| Formula | Space group | Case | Method | Remark | Result | measured |
|---|---|---|---|---|---|---|
| ZrNiZnAl | P-3m1 | on the lattice of ZrNiAuAl | DFT-PBEsol | - | ab-plane electron-phonon resistivity at 300 K 80.45 uOhm cm; phonon-limited resistivity along the c axis at 300 K 78.60 uOhm cm; λ<sub>ep</sub> 0.466; 300 K electron mean free path 4.101 nm | - |
| hexagonal MoTe<sub>2</sub> | - | applied [1-100]–[0001] shear of +4.5% | DFT (LDA) | - | energy difference ΔE with respect to the unstrained lattice 3.829 meV per atom; shear stress σ<sub>s</sub> 1.066 GPa | - |
| Sr₂ScRuO₆ | Fm-3m, no. 225 | - | hybrid DFT (HSE06) | not the ground state | largest local magnetic moment (spin contribution) 1.825 μ_B | Sr2ScRuO6 (P21/c): ordered moment 1.97 μB (for Ru, 3 K, neutron powder diffraction) |
| CuAu-ordered CuAlSe<sub>2</sub> | P-4m2, no. 115 | - | DFT-PBEsol | - | bulk modulus B 74 GPa | CuAlSe2 (chalcopyrite, I-42d): bulk modulus 84 GPa |